formula & symmetry & case & theory & remark & result & lab value \\
\hline
TiAsCl & P3m1 & 2D form, 2 layers & GGA-PBEsol & - & computed direct band gap 0.833 eV & - \\
3C-SiC & F-43m & - & r²SCAN & - & atomic volume 10.3 Å^3/atom & volume = 10.35 Å³/atom (diffraction) \\
ScSbSeTe2 & R3m & point defect V_Se^×, 35-atom cell, from the pure elements & PET-OMat-S+D3(BJ) (machine-learned potential) & - & defect formation enthalpy ΔHf 3.43 eV & - \\
TaWMoRu & F-43m & - & GGA-PBEsol & - & a 6.269 Å & - \\
PtPd2NiSi4 & Pm & point defect Pd_Pt^× (site 2 of 2), 32-atom cell & GGA-PBEsol & - & average outward relaxation of the first-neighbor shell around the defect -0.005 Å; maximum atomic displacement in the host lattice 0.024 Å & - \\
wurtzite BeO & P63mc & (11-20) surface, 5.4 Å film & GGA-PBEsol & - & E_vac − E_VBM 7.36 eV & - \\
CoRhCu2Al8 & P422 & - & GGA-PBE & - & DOS within ~0.4 eV of EF 0.451 states/eV per atom & - \\
LiVO2 & P4/mmm & - & GGA-PBEsol & - & a 2.882 Å; c-axis length 3.876 Å & - \\
(110) CsKSnCl6 surface & F-43m & 14.9 Å film & GGA-PBE & - & EA 4.55 eV & - \\
(001) Ti5Te4 surface & I4/m & 7.4 Å film & GGA-PBE & - & work function 4.04 eV & - \\
orthorhombic SRO & - & - & GGA-PBE & - & formation energy from the elements -1.77 eV atom⁻¹ & - \\
sodium lanthanum oxide (NaLaO2) & - & (110) thin film, about 8 Å thick & HSE06@PBE & - & computed direct band gap 3.016 eV & - \\
GeSiS2O2 & C2 & - & MACE-MPA-0 (machine-learned potential) & - & Voigt–Reuss–Hill shear modulus 21.99 GPa; Hill-averaged Young's modulus 54.70 GPa; highest Gamma-point phonon wavenumber of the calculated cell 814.0 cm-1; νH 0.244; polycrystalline P-wave velocity 4.793 km s⁻¹; vt (polycrystal) 2.790 km s⁻¹ & - \\
fluorite-type cobalt disilicide & - & - & PET-OMat-S (machine-learned potential) & - & atomic volume 12.8 Å^3/atom & volume = 12.87 Å³/atom (diffraction) \\
Al2B3As3P2 & Cm & - & PET-MAD-S 1.6+D3(BJ) (machine-learned potential) & - & bulk modulus B0 104 GPa & - \\
TiSi & Cmmm & (010) surface, 8.3 Å film & GGA-PBEsol & - & mean distance to the closest neighbouring atom 2.618 Å; film thickness (nucleus to nucleus) 6.148 Å; smallest interatomic separation 2.617 Å & - \\
VCr3B3C & Amm2 & - & LDA & doubtful: it includes the strain energy of another functional's geometry & formation energy from the elements -0.50 eV atom⁻¹ & - \\
ordered Si0.5Sn0.5 & R3m & point defect Sb_Sn (next to 4 Sn), 1 in 16 & r²SCAN & - & DOS within ~0.4 eV of EF 0.144 states/eV per atom & - \\
TaNbRu2 & P4/mmm & (110) surface, 8.6 Å film & r²SCAN & - & work function 4.69 eV & - \\
(10-10) CuZn surface & R-3m & 3.8 Å film & GGA-PBEsol & - & work function 4.35 eV & - \\
(010) ordered Ta0.5Nb0.5P2 surface & Cm & 4.9 Å film & GGA-PBEsol & - & computed band gap 0.00 eV & - \\
SnPtS4 & P2/m & point defect S_i^×, 24-atom cell & rev-vdW-DF2 & - & computed HOMO-LUMO energy gap ΔEHL 0.194 eV & - \\
(100) monoclinic gallia surface & - & 18.2 Å film & WC & - & E_vac − E_VBM 7.25 eV & - \\
In3NAsSb & Cm & - & r²SCAN & - & atomic volume 25.4 Å^3/atom & - \\
HfTaSe4 & P2/m & 2D form, 1 layer & GGA-PBEsol & - & work function 4.90 eV & - \\
(11-20) ordered InP0.5Sb0.5 surface & R3m & 6.6 Å film & GGA-PBEsol & - & EA 4.60 eV & - \\
orthorhombic tin(II) selenide & Pnma & 2D form, 3 layers & rev-vdW-DF2 & - & cleavage energy Ecl 0.47 J/m2 & - \\
LiAg & R-3m & - & GGA-PBEsol & - & computed band gap 0.00 eV & - \\
SnGe & F-43m & (110) surface, 10.8 Å film, hydrogen-capped & r²SCAN & - & EA 3.77 eV & - \\
Co3Tc & Pm-3m & - & WC & - & computed band gap 0.00 eV & - \\
hexagonal MnCoGe & - & - & GGA-PBE & - & a 4.081 Å; c-axis length 5.132 Å; crystal density 8.369 g/cm³; mean distance to the closest neighbouring atom 2.426 Å; smallest interatomic separation 2.356 Å & a = 4.067, c = 5.284 Å (neutron diffraction) \\
GaTeCl & Pnnm & - & PBE+D3(BJ) & - & hole eff. mass (directional harmonic avg.) 0.352 m0 & - \\